{"compound": "Ir3Sr2O8", "space_group": "C2/m", "method": "r2SCAN+rVV10", "modulus of elasticity in shear [GPa]": 39, "Young's modulus [GPa]": 106}
{"compound": "YCaO2", "space_group": "P4/mmm", "method": "r2SCAN+rVV10", "modulus of elasticity in shear [GPa]": 95, "Young's modulus [GPa]": 233}
{"compound": "Zr4N5", "space_group": "I4/m", "method": "r2SCAN", "modulus of elasticity in shear [GPa]": 129, "Young's modulus [GPa]": 321}
{"compound": "TiMoN2", "space_group": "P63/mmc", "method": "r2SCAN", "modulus of elasticity in shear [GPa]": 161, "Young's modulus [GPa]": 415}
{"compound": "Al3Th4CsSi7", "space_group": "P-6m2", "method": "r2SCAN", "modulus of elasticity in shear [GPa]": 31, "Young's modulus [GPa]": 80}
{"compound": "IrRhFeGe", "space_group": "I-4m2", "method": "r2SCAN", "modulus of elasticity in shear [GPa]": 76, "Young's modulus [GPa]": 206}
{"compound": "Cu21Mn3Si3O12(PO4)5", "space_group": "P1", "method": "r2SCAN", "modulus of elasticity in shear [GPa]": 24, "Young's modulus [GPa]": 64}
{"compound": "GaPd7As2", "space_group": "I4/mmm", "method": "r2SCAN", "modulus of elasticity in shear [GPa]": 48, "Young's modulus [GPa]": 131}
{"compound": "NaCu3Ti4O12", "space_group": "P-1", "method": "r2SCAN", "modulus of elasticity in shear [GPa]": 67, "Young's modulus [GPa]": 176}
{"compound": "Sr8Fe8O23", "space_group": "I4/mmm", "method": "r2SCAN", "modulus of elasticity in shear [GPa]": 88, "Young's modulus [GPa]": 224}
{"compound": "MgRaGe", "space_group": "P4/nmm", "method": "r2SCAN", "modulus of elasticity in shear [GPa]": 22, "Young's modulus [GPa]": 54}
{"compound": "Zn3Tl2F8", "space_group": "C2/m", "method": "r2SCAN", "modulus of elasticity in shear [GPa]": 11, "Young's modulus [GPa]": 31}
{"compound": "Ga2Pt4Cr", "space_group": "P-1", "method": "r2SCAN", "modulus of elasticity in shear [GPa]": 40, "Young's modulus [GPa]": 112}
{"compound": "Be2GeSiN4", "space_group": "I-4", "method": "r2SCAN", "modulus of elasticity in shear [GPa]": 170, "Young's modulus [GPa]": 408}
{"compound": "HfBaN2", "space_group": "P4/nmm", "method": "r2SCAN", "modulus of elasticity in shear [GPa]": 45, "Young's modulus [GPa]": 119}
{"compound": "Ag3Mg2La3LiAs6", "space_group": "P31m", "method": "PBEsol", "modulus of elasticity in shear [GPa]": 33, "Young's modulus [GPa]": 85}
{"compound": "V8BaO21", "space_group": "P-1", "method": "r2SCAN", "modulus of elasticity in shear [GPa]": 37, "Young's modulus [GPa]": 94}
{"compound": "Ti9C8", "space_group": "R-3", "method": "r2SCAN", "modulus of elasticity in shear [GPa]": 184, "Young's modulus [GPa]": 435}
{"compound": "BaWS4", "space_group": "I41/acd", "method": "r2SCAN", "modulus of elasticity in shear [GPa]": 6, "Young's modulus [GPa]": 16}
{"compound": "Hf5Ca3O3N5", "space_group": "P4/mmm", "method": "r2SCAN", "modulus of elasticity in shear [GPa]": 126, "Young's modulus [GPa]": 310}
{"compound": "Au2Ti3N2", "space_group": "R-3m", "method": "r2SCAN", "modulus of elasticity in shear [GPa]": 79, "Young's modulus [GPa]": 208}
{"compound": "CdAs2", "space_group": "I4122", "method": "r2SCAN+rVV10", "modulus of elasticity in shear [GPa]": 22, "Young's modulus [GPa]": 57}
{"compound": "ZrY6Te8", "space_group": "P-1", "method": "r2SCAN", "modulus of elasticity in shear [GPa]": 30, "Young's modulus [GPa]": 75}
{"compound": "Bi2Mg2Ba", "space_group": "P-3m1", "method": "r2SCAN+rVV10", "modulus of elasticity in shear [GPa]": 25, "Young's modulus [GPa]": 61}
{"compound": "GeSi5", "space_group": "C2", "method": "r2SCAN+rVV10", "modulus of elasticity in shear [GPa]": 49, "Young's modulus [GPa]": 123}
{"compound": "Bi3Gd3Ca2TeO13", "space_group": "C2/m", "method": "r2SCAN", "modulus of elasticity in shear [GPa]": 17, "Young's modulus [GPa]": 46}
{"compound": "In2CdAs2Te", "space_group": "P3m1", "method": "r2SCAN+rVV10", "modulus of elasticity in shear [GPa]": 22, "Young's modulus [GPa]": 58}
{"compound": "CrB2", "space_group": "Pbam", "method": "r2SCAN", "modulus of elasticity in shear [GPa]": 136, "Young's modulus [GPa]": 329, "measured": "CrB2 (P6/mmm): shear modulus 175 GPa (single crystal, 300 K, rectangular parallelepiped resonance), Young's modulus 540 GPa"}
{"compound": "MgZn2BeTe4", "space_group": "I-4", "method": "r2SCAN+rVV10", "modulus of elasticity in shear [GPa]": 23, "Young's modulus [GPa]": 61}
{"compound": "InCsF3", "space_group": "Fm-3m", "method": "r2SCAN+rVV10", "modulus of elasticity in shear [GPa]": 14, "Young's modulus [GPa]": 37}
{"compound": "SnZrSr2O6", "space_group": "P21/c", "method": "r2SCAN", "modulus of elasticity in shear [GPa]": 89, "Young's modulus [GPa]": 225}
{"compound": "Ti5Zr3Hf", "space_group": "P-6m2", "method": "r2SCAN", "modulus of elasticity in shear [GPa]": 53, "Young's modulus [GPa]": 134}